Calculated properties

Within HSE06, SiClF3 (trifluorochlorosilane) (P21, #4) is found to have a computed direct band gap of 8.08 eV.
ZrS3 (zirconium trisulfide) (P21/m, #11) was studied in HSE06, where its computed direct band gap equals 2.06 eV and its bandgap calculated with spin–orbit coupling (SOC) equals 1.98 eV. In experiments on it, the smallest direct gap is 2.57 eV (ZrSe3 type, single crystal, E perpendicular to b, optical absorption) and the band gap is 1.91 eV.
half-Heusler PdTiGe was studied in HSE06, where its computed direct band gap equals 2.04 eV, its volumetric mass density equals 7.34 g cm⁻³ and its energy relative to competing phases equals 82 meV per atom.
MgNa2Br4 (Cmmm, #65) was studied in HSE06, where its computed direct band gap equals 5.41 eV and its bandgap calculated with spin–orbit coupling (SOC) equals 5.27 eV.
Within HSE06, CuSbTe (Pbcn, #60) is found to have a computed direct band gap of 0.60 eV.
Within HSE06, SnMgAg2S4 (P-42m, #111) is found to have a computed direct band gap of 1.59 eV and a bandgap calculated with spin–orbit coupling (SOC) of 1.58 eV.
Within HSE06, ZnRe2O8 (zinc perrhenate) (P-3m1, #164) is found to have a computed direct band gap of 5.53 eV.
Lu2MnTiO6 (P21/c) was studied in HSE06, where its computed direct band gap equals 3.35 eV, its volumetric mass density equals 7.99 g cm⁻³ and its energy relative to competing phases equals 28 meV per atom.
MgTe (magnesium telluride) (F-43m, #216) was studied in HSE06, where its computed direct band gap equals 3.33 eV and its bandgap calculated with spin–orbit coupling (SOC) equals 3.04 eV. In experiments on MgTe (F-43m), the band gap is 3.6 eV and the band gap is 3.67 eV (2 K).
Within HSE06, Dion–Jacobson layered perovskite Nb3Sr2CsO10 is found to have a computed direct band gap of 3.42 eV, a volumetric mass density of 5.19 g cm⁻³ and an energy relative to competing phases of -8 meV per atom.
Ba3HfTa4O15 (Pc) was studied in r2SCANh, where its computed direct band gap equals 4.05 eV, its bandgap calculated with spin–orbit coupling (SOC) equals 3.70 eV, its volumetric mass density equals 8.03 g cm⁻³ and its energy relative to competing phases equals 5 meV per atom.
Sr3Li4Ge2N6 (C2/m, #12) was studied in HSE06, where its computed direct band gap equals 3.62 eV and its bandgap calculated with spin–orbit coupling (SOC) equals 3.39 eV.
MoMgN2 (P63/mmc, #194) was studied in HSE06, where its computed direct band gap equals 2.38 eV and its bandgap calculated with spin–orbit coupling (SOC) equals 1.24 eV.
Y2S3 (R-3c) was studied in HSE06, where its computed direct band gap equals 3.70 eV. As measured, Y2S3 (monoclinic, P21/m) has a band gap of 2.58 eV.
Within HSE06, SeS7 (P-1) is found to have a computed direct band gap of 2.90 eV.
PrLiS2 (R-3m, #166) was studied in HSE06 (remark: 4f levels left out), where its computed direct band gap equals 3.45 eV and its bandgap calculated with spin–orbit coupling (SOC) equals 2.58 eV.
BeCaO2 (I-42d, #122) was studied in HSE06, where its computed direct band gap equals 6.74 eV.
Within HSE06, UNiBa2O6 (Fm-3m, #225) is found to have a computed direct band gap of 3.18 eV.
Within HSE06, SrCaSn (Pnma) is found to have a computed direct band gap of 0.68 eV and a bandgap calculated with spin–orbit coupling (SOC) of 0.64 eV.
Within HSE06, double perovskite RuDySr2O6 (remark: 4f levels left out) is found to have a computed direct band gap of 2.55 eV and a bandgap calculated with spin–orbit coupling (SOC) of 2.37 eV.
LiSnCl3 (lithium tin trichloride) (R3c, #161) was studied in HSE06, where its computed direct band gap equals 4.74 eV and its bandgap calculated with spin–orbit coupling (SOC) equals 4.66 eV.
Within HSE06+D3, PtK2Te2 (Immm, #71) is found to have a computed direct band gap of 2.26 eV, a bandgap calculated with spin–orbit coupling (SOC) of 1.34 eV, a volumetric mass density of 5.86 g cm⁻³ and an energy relative to competing phases of -49 meV per atom.
TaLi7O6 (P1, #1) was studied in HSE06, where its computed direct band gap equals 6.36 eV and its bandgap calculated with spin–orbit coupling (SOC) equals 6.14 eV.
Within HSE06, NH4HCO2 (Pc) is found to have a computed direct band gap of 6.46 eV.
PbCd2Cl6 (P-31m) was studied in HSE06, where its computed direct band gap equals 4.56 eV.
Within HSE06, beta-strontium cyanamide is found to have a computed direct band gap of 5.36 eV.
ZrLi2TeO6 (R3, #146) was studied in HSE06, where its computed direct band gap equals 5.34 eV, its volumetric mass density equals 5.12 g cm⁻³ and its energy relative to competing phases equals 1 meV per atom.
Within r²SCAN, Pt4Cu3CaO12 (Im-3, #204) is found to have a computed direct band gap of 0.73 eV.
Ti3MnSe6 (R-3, #148) was studied in HSE06, where its computed direct band gap equals 0.90 eV.
Ca5P8 (C2/m) was studied in HSE06, where its computed direct band gap equals 1.89 eV.
Within HSE06, Ga3SiCN3 (P3m1, #156) is found to have a computed direct band gap of 3.48 eV.
Within HSE06, BaPo (barium polonide) (Fm-3m, #225) is found to have a computed direct band gap of 2.59 eV and a bandgap calculated with spin–orbit coupling (SOC) of 1.31 eV.